First-principles data

With r2SCAN, we obtain for SnSiGe2 [Pmm2] (at 1.5 GPa) a volume of 24.4 Å³/atom.
Calculations on CuAlSnSe$_{4}$ [I$\bar{4}$] (+2% biaxial strain in the (001) plane) with PET-OMAD-S (machine-learned potential) yield a volume of 24.7 Å³/atom.
With AFQMC, we obtain for cubic BAs [F-43m] (at 12 GPa) a volume of 12.7 Å³/atom. In experiments on BAs (F-43m) at ambient pressure, the volume is 13.63 Å³/atom (diffraction).
Calculations on Cu4ZrS4 [I-42m] (-0.8% biaxial strain in the (110) plane) with r2SCAN yield a volume of 18.2 Å³/atom.